First-principles data

| Formula | Space group | System | Theory | Remark | Result | experimental value |
|---|---|---|---|---|---|---|
| tetragonal magnesium sodium tin sulfide MgNa2SnS4 | I-4 | - | PET-OMat-S (machine-learned potential) | doubtful: it relaxed to a cell whose proportions differ from the given one's by over 8% | lowest optical phonon at the zone centre (negative if imaginary) 85.34 cm⁻¹ | - |
| tetragonal HfAgBaNaS4 | P-42c | - | PBEsol0 | - | calculated band gap 3.26 eV | - |
| tetragonal scandium manganese germanide ScMnGe | I4/mmm | - | HISS | - | volume 18.8 Å³/atom | - |
| triclinic Sb4Ta2O11 | P-1 | -1.5% biaxial strain in the (001) plane | DFT (PBEsol) | doubtful | hole mass (harmonic mean over directions) 3.134 m_e | - |
| trigonal tungsten titanium molybdenum sulfide W2TiMoS8 | P3m1 | -1.6% biaxial strain in the (0001) plane | BEEF-vdW | - | volume 19.3 Å³/atom | - |
| Mn3Si4 | I4/mmm | spins alternating (110) planes | r2SCAN meta-GGA | - | net magnetic moment 0.00 μB/atom | - |
| FeB-type HfSi | - | - | DFT-LDA | - | formation energy -0.90 eV/atom | formation enthalpy = -142 kJ/mol (298 K) |
| monoclinic gold zinc iodide AuZnI3 | C2/m | - | r²SCAN+rVV10 | doubtful: the cell's symmetry or starting geometry may have kept it from a lower structure | mean distance from the Au site to its 3 nearest neighbours 2.715 Å | - |
| monoclinic GaB5N3P3 | Cm | - | TM | - | density of states within about 0.4 eV of the Fermi level 0.140 states/eV per atom | - |
| Pd3Pt2Ni3 | R3m | at 12 GPa | DFT (PBEsol) | - | change in volume -4.590 % | - |
| tetragonal InMo intermetallic | P4/nmm | - | PET-OMat-S (machine-learned potential) | - | volume 19.3 Å³/atom | - |
| rhombohedral barium indium nitride Ba8InN4 | R-3m | - | r2SCAN meta-GGA | - | volume 36.1 Å³/atom | - |
| Hf8Ni4As3P | Cm | -0.75% biaxial strain in the (001) plane | r2SCAN meta-GGA | - | calculated band gap 0.00 eV | - |
| tetragonal Pd8Ag intermetallic | I4/mmm | - | SevenNet-l3i5 (machine-learned potential) | - | bulk modulus 158 GPa | - |
| monoclinic C7H3F2N | P21/m | at 1 GPa | r²SCAN+D3(BJ) | - | lattice constant a 3.566 Å; lattice constant b 7.370 Å; lattice constant c 10.41 Å; density 1.690 g/cm³; mean distance to the nearest neighbour 1.196 Å; shortest distance from N to its first shell of neighbours 1.156 Å | - |
| orthorhombic Mn3Cu2Zn3 intermetallic | Immm | - | SevenNet-l3i5 (machine-learned potential) | - | bulk modulus 114 GPa | - |
| orthorhombic TlOBr | Pmmn | - | DSH | - | calculated smallest direct gap 2.299 eV | - |
| orthorhombic molybdenum silicide MoSi2 | Pnma | - | optB88-vdW | - | density of states within about 0.4 eV of the Fermi level 0.110 states/eV per atom | - |
| MnFe5Ga4 | P4/mmm | - | optB86b-vdW | - | density of states within about 0.2 eV of the Fermi level 1.169 states/eV per atom; spin polarisation near the Fermi level -21.67 %; largest spin moment on one atom 2.000 μB | - |
| tetragonal zirconium silver germanide ZrAgGe | I4/mmm | - | r2SCAN meta-GGA | - | lattice constant a 3.906 Å; lattice constant c 14.53 Å; density 8.143 g/cm³; mean distance to the nearest neighbour 2.744 Å | - |
| Lu3O4Br | P4/mmm | - | PET-MAD-S 1.6 (machine-learned potential) | doubtful: the cell is unstable against strain in DFT | elastic constant C11 203.9 GPa; elastic constant C12 72.89 GPa; elastic constant C13 20.23 GPa; elastic constant C33 160.9 GPa; elastic constant C44 -9.37 GPa | - |
| NSe2 | Im-3 | - | MACE-MPA-0+D3(BJ) (machine-learned potential) | - | volume 26.6 Å³/atom | - |
| tetragonal ZrNiGeAs | P4/nmm | at 2 GPa | r2SCAN meta-GGA | - | density of states within about 0.2 eV of the Fermi level 0.587 states/eV per atom; spin polarisation near the Fermi level -57.31 %; largest spin moment on one atom 0.287 μB | - |
| sanmartinite (WZnO4) | - | - | DFT (PBEsol) | - | volume 11.0 Å³/atom | volume = 11.03 Å³/atom (diffraction) |